First-principles data

Crystal, Symmetry, System, Theory, Remark, Result, experimental value
monoclinic MgCd2Zn3Te6, #6, "Ga-on-Zn substitution (GaZn) (site 3 of 3), on 1 of 12 sublattice sites", PBEsol, doubtful, total magnetization of the cell 0.218 μB; max. atomic spin moment ms 0.049 μB, -
trigonal Nb2MoSe2Te4, #156, "Sb-on-Te substitution (SbTe) (site 3 of 4), on 1 of 16 sublattice sites", OFR2, "doubtful: the cells may differ in a second way, such as a distortion that only some of them made, so their differences needn't come from the stated change", "near-Fermi-level density of states (DOS, window half-width ≈ 0.4 eV) 0.611 states/eV per atom", -
SrGeOSe2, P212121, "(100) surface, 7.0 Å film", r2SCAN+rVV10, -, calculated smallest valence-to-conduction band gap at the same k-point 2.702 eV, bulk SrGeOSe2 (P212121): band gap 3.16 eV (UV-vis diffuse reflectance)
rhombohedral Ti3WRu4(11-20), #166, 8.6 Å thick, r2SCAN, -, calculated bandgap 0.00 eV, -
M'-type YTaO4, -, -, r2SCAN, -, calculated largest gap near EF 4.528 eV; calculated energy gap between occupied and unoccupied states 4.528 eV, "optical gap 5.1 eV (at an unstated temperature, from absorption and luminescence, on a powder)"
monoclinic RuCoNi, #12, -, r2SCAN, -, closest atom–atom distance 2.438 Å, -
Pd2Si, P31m, "Sb substituting for Si (site 2 of 2), 1 in 9", r2SCAN, -, "near-Fermi-level density of states (DOS, window half-width ≈ 0.4 eV) 0.182 states/eV per atom", -
L10 TaIr(110), -, 4.0 Å thick, HSE06, -, "near-Fermi-level density of states (DOS, window half-width ≈ 0.2 eV) 0.867 states/eV per atom", -
tetragonal ScNb2Si2, #127, "neutral antisite Nb on the Sc sublattice (NbSc), simulation box of 30 atoms", HSE12+SOC, doubtful, "near-Fermi-level density of states (DOS, window half-width ≈ 0.4 eV) 0.258 states/eV per atom", -
Cr3CAs, Cmcm, "(110) surface, 8.4 Å film", PBEsol, not the ground state; doubtful, "near-Fermi-level density of states (DOS, window half-width ≈ 0.2 eV) 0.887 states/eV per atom; spin polarization around the Fermi energy -8.46 %; max. atomic spin moment ms 1.931 μB", -
orthorhombic ZnSiN2, Pna21, "Mg substituting for Zn, 1 in 8", DD-RSH-CAM, -, calculated largest gap near EF 5.635 eV; calculated energy gap between occupied and unoccupied states 5.635 eV, -
monoclinic PdAuAg4(100), #12, 4.3 Å thick, PBEsol, -, "near-Fermi-level density of states (DOS, window half-width ≈ 0.2 eV) 0.312 states/eV per atom", -
trigonal In7GaSe4S4, #156, "Sb-on-S substitution (SbS) (site 2 of 4), on 1 of 12 sublattice sites", r2SCAN+D3(BJ), -, a-axis length 3.945 Å; c-axis length 32.91 Å; mean dopant–neighbour distance over the 3 closest atoms 2.738 Å; change in average atomic volume 1.277 %, -
Sc4HfN4, R-3m, "neutral N vacancy (next to 3 Hf and 3 Sc), 36-atom cell, from the pure elements", PBEsol, -, formation energy E_f 4.10 eV, -
cubic Mo6NiRh, #200, -, PET-OMat-S (machine-learned potential), -, formation energy per atom 0.00 eV atom⁻¹, -
orthorhombic Ca2CdSb2, #62, -, WC, -, calculated smallest valence-to-conduction band gap at the same k-point 0.254 eV, -